{"compound": "rhombohedral FeScO₃ (iron scandium oxide)", "space_group": "R32", "method": "r²SCAN", "maximum local spin moment [μB]": 3.818, "expt.": "FeScO3 (R3c): ordered moment = 3.71 μB (for Fe, roughly, at 5 K)"}
{"compound": "monoclinic VFe₅Sn₂Ge₂ (vanadium iron tin germanide)", "space_group": "Cm", "method": "RPBE", "remark": "doubtful", "total magnetic moment per atom [μB per atom]": 0.89}
{"compound": "In2TeSe", "space_group": "R3m", "method": "LDA", "remark": "doubtful", "G_Hill [GPa]": 14.20, "VRH-averaged elastic modulus E [GPa]": 36.42, "elastic constant C11 [GPa]": 63.67, "elastic constant C12 [GPa]": 20.63, "elastic constant C13 [GPa]": 15.81, "elastic constant C33 [GPa]": 33.38}
{"compound": "TiTaNbRu3", "space_group": "Amm2", "system": "-2.4% biaxial strain in the (010) plane", "method": "r²SCAN", "d_max from Ti to its first coordination shell [Å]": 2.716, "strain perpendicular to the (010) plane [%]": 2.578}
{"compound": "WAsBr", "space_group": "P-6m2", "system": "at 6 GPa", "method": "LDA", "average DOS within approximately ±0.2 eV of the Fermi level [states/eV per atom]": 0.710}
{"compound": "triclinic Ni₅CdO₈ (nickel cadmium oxide)", "space_group": "P1", "method": "PBE+U", "maximum local spin moment [μB]": 1.820}
{"compound": "α-Co", "space_group": "P6₃/mmc", "method": "GGA-PBEsol", "cell parameter a [Å]": 2.453, "c-axis length [Å]": 3.962, "ρ [g/cc]": 9.476, "average nearest-neighbour interatomic distance [Å]": 2.435, "expt.": "a = 2.507, c = 4.07 Å (hcp, 298 K, average of several determinations), density = 8.85 g/cm³ (α, hexagonal, 293 K)"}
{"compound": "periclase (MgO)", "system": "-0.75% strain applied along the [110] axis", "method": "PW91", "mean atomic volume [Å^3/atom]": 9.7, "expt.": "unstrained MgO (Fm-3m): volume = 9.33 Å³/atom (diffraction)"}